Calculations on orthorhombic AgCo₂Zr₂ [Immm, No. 71] (under biaxial strain of -1.5% in the (001) plane) with HSE06 hybrid DFT (remark: doubtful: it relaxed to a cell whose proportions differ from the given one's by over 8%) yield a cell volume per atom of 17.4 Å3/atom.
Calculations on beta-SrCN2 [R-3m] with rMS-RPBEl yield a cell volume per atom of 18.1 Å3/atom. As measured, SrCN2 (R-3m) has a volume of 17.12 Å³/atom (293 K, diffraction).